{"compound": "AlAs", "space_group": "F-43m", "system": "tensile axis ∥ [221], all other σ_ij = 0", "method": "r2SCAN", "remark": "on a coarse k-mesh that may miss the band edges", "energy gap E_g at the strain of maximum r2SCAN stress [eV]": 0.74}
{"compound": "HfN", "space_group": "Fm-3m", "system": "free-standing 0.61 nm diameter [111] nanowire, 20 atoms per repeat, as Hf10N10", "method": "PBEsol on rescaled r2SCAN geometries", "remark": "partly reconstructed from the ideal cut; another spin state competes", "calculated E_g [eV]": 0.22, "lab value": "undoped HfN (Fm-3m): band gap 0 eV (a metal, no gap)"}
{"compound": "InP", "space_group": "F-43m", "system": "ordered alloy with Cd on 1 of 8 In sites, electrically neutral F-43m cell of In7CdP8, shear loading along [11-2] on (111), fully relaxed apart from the imposed shear", "method": "HSE06 on r2SCAN geometries", "remark": "on a coarse k-mesh that may miss the band edges", "bandgap between the highest occupied and lowest unoccupied states at the maximum of the r2SCAN stress–strain curve (zero if the guest species contributes free carriers) [eV]": 0.00}
{"compound": "BaSnO3", "space_group": "Pm-3m", "system": "cubic perovskite phase, loaded in tension along [100] under uniaxial-stress conditions", "method": "HSE06 on r2SCAN geometries", "remark": "past the first instability in r2SCAN; on a coarse k-mesh that may miss the band edges", "energy gap E_g at the strain of maximum r2SCAN stress [eV]": 1.20}